Calculated properties

TiCoSn (space group #216) by r2SCAN meta-GGA -> formation energy from the elements -0.28 eV atom⁻¹
Rb(H2SeO3)(HSeO3) (space group P212121) by vdW-DF2 -> formation energy from the elements -1.08 eV atom⁻¹
graphite (carbon) (space group #194) by GGA-PBE (remark: it relaxed far from the starting structure) -> unit-cell parameter a 2.467 Å, c 8.751 Å [lab value: a = 2.46, c = 6.7 Å (graphite 2H)]
B2 thallium bromide by AM05 -> zone-center TO phonon frequency 22.9 cm-1 [lab value: zone-centre TO phonon 43 cm⁻¹ (table mostly at 300 K)]
orthorhombic samarium chromite by DFT-LDA -> cell volume per atom 10.7 Å³/atom [lab value: SmCrO3 (Pm-3m): volume 11.50 Å³/atom (diffraction)]
palladium (Pd) by r²SCAN+D3 -> unit-cell parameter a 3.889 Å [lab value: a = 3.89 Å (fcc, 298 K)]
ZrAu2 (space group #139) by revPBE -> magnetization M 0.07 μ_B/atom
K2PdSe10 (space group Pbam), on the r2SCAN+rVV10 structure by G0W0@r²SCAN -> calculated band-gap energy 1.77 eV
Rb4Ge(P2S6)2 (space group #15) by HSE06 hybrid DFT -> calculated band-gap energy 3.37 eV [lab value: Rb4Ge(P2S6)2 (monoclinic): band gap 3.0 eV]
Pb5S2I6 (space group #12) by GGA-PBE -> cell volume per atom 39.1 Å³/atom [lab value: volume 35.26 Å³/atom (diffraction)]
ZnB12O14(OH)10 (space group #14) by r2SCAN meta-GGA -> cohesive energy E_coh 5.59 eV atom⁻¹
copper sulfate (CuSO4) (space group #62) by r²SCAN+rVV10 -> formation energy from the elements -1.26 eV atom⁻¹ [lab value: formation enthalpy -769.86 kJ/mol (298 K)]
titanium(III) oxychloride (TiOCl) (space group #59) by r²SCAN+U+rVV10 -> calculated band-gap energy 1.39 eV [lab value: band gap 1.8 eV]
antifluorite sodium selenide (space group #225), structure relaxed with r2SCAN+rVV10 by G0W0@r²SCAN, plus r²SCAN's shift by spin-orbit coupling -> calculated band-gap energy 4.11 eV
GdPt (space group Pnma) by revPBE+D3 -> formation energy from the elements -1.16 eV atom⁻¹ [lab value: formation enthalpy -218.6 kJ/mol (powder, direct synthesis calorimetry)]
FeI2 (space group P-3m1) by BEEF-vdW -> unit-cell parameter a 4.129 Å, c 7.154 Å [lab value: a = 4.04, c = 6.75 Å (CdI2 type)]
CaCuP2O7 (space group P21/c) by PBE+D3 -> total (electronic + ionic) dielectric constant 8.8 [lab value: static permittivity 7.33 (ceramic, microwave frequency)]
smithsonite (ZnCO3) (space group R-3c) by HSE06 hybrid DFT -> effective isotropic shear modulus μ 54.8 GPa, Young's modulus of a randomly oriented polycrystal 144 GPa, ν (polycrystalline) 0.312, stiffness matrix element C11 253 GPa, stiffness matrix element C12 114 GPa, stiffness matrix element C13 76.4 GPa
xenotime erbium phosphate by rVV10 -> formation energy from the elements -3.17 eV atom⁻¹ [lab value: formation enthalpy -1985 kJ/mol (powder, 298 K, oxide-melt drop solution calorimetry)]
L21 Ni2MnGa by r2SCAN meta-GGA -> formation energy from the elements -0.38 eV atom⁻¹ [lab value: formation enthalpy -119 kJ/mol (give or take 0.04, by high-temperature direct reaction calorimetry)]
Magnéli phase violet tungsten oxide by rev-vdW-DF2 -> formation energy from the elements -2.27 eV atom⁻¹ [lab value: formation enthalpy -13800 kJ/mol (monoclinic)]
3R-copper indium oxide by r2SCAN meta-GGA -> frequency of the highest optical mode at Γ with LO–TO splitting 715 cm-1
chalcopyrite magnesium silicon phosphide (space group #122) by PBE+D3 -> unit-cell parameter a 5.710 Å, c 10.025 Å [lab value: a = 5.718 Å (chalcopyrite, 298 K)]
CdSc2S4 (space group Fd-3m), on the r2SCAN structure by G0W0@r²SCAN, plus r²SCAN's shift by spin-orbit coupling -> calculated minimum direct band gap 2.44 eV [lab value: optical gap 2.3 eV (spinel, optical absorption)]